Computed values

With HSE06, we obtain for the (11-20) surface of ordered In0.8Al0.2As0.6Sb0.4 (R3m, #160) (thickness t = 8.7 Å) a calculated minimum vertical band gap of 1.482 eV.
Calculations on the (100) surface of PtCs2F4Cl2 (I4/mmm, #139) (thickness t = 13.9 Å) with MGGAC yield a calculated minimum vertical band gap of 2.954 eV.
With HSEsol+SOC, we obtain for the (10-11) surface of ZrBr2 (R-3, #148) (thickness t = 14.5 Å) a calculated minimum vertical band gap of 0.716 eV.
With HSE06@PBE, we obtain for the (010) surface of KCNS (Pbcm) (6.6 Å film) a calculated minimum vertical band gap of 5.510 eV.
With HSE12s, we obtain for the (110) surface of HgZnTe2 (I-42d) (13.4 Å film) a calculated minimum vertical band gap of 1.671 eV.
With HSE12s, we obtain for the (101) surface of HgAg2I4 (I-42m, #121) (thickness t = 11.3 Å) a calculated minimum vertical band gap of 2.760 eV. As measured, HgAg2I4 (I-4) has a band gap of 2.45 eV (nanostructure, diffuse reflectance).
Calculations on a sheet of ThOPo (P4/nmm, #129) (2L) with rVV10 yield a calculated minimum vertical band gap of 0.602 eV.
With HSE06, we obtain for ordered In0.6Ga0.4P0.4As0.6 (Cm, #8) a calculated minimum vertical band gap of 0.955 eV.
Calculations on the (10-10) surface of Cs3F2Cl (P-3m1, #164) (thickness t = 15.2 Å) with HSE06 yield a calculated minimum vertical band gap of 5.370 eV.
With HSE06, we obtain for the (001) surface of ordered Si0.5Sn0.5 (Fmmm, #69) (16.4-Å-thick slab passivated with hydrogen) a calculated minimum vertical band gap of 0.308 eV.
Calculations on the (100) surface of In2CuAsSe2 (I-4m2, #119) (thickness t = 8.4 Å) with r2SCAN yield a calculated minimum vertical band gap of 0.343 eV.
Calculations on the (001) surface of HfSeTe (F-43m, #216) (thickness t = 10.9 Å) with HSE06 yield a calculated minimum vertical band gap of 0.597 eV.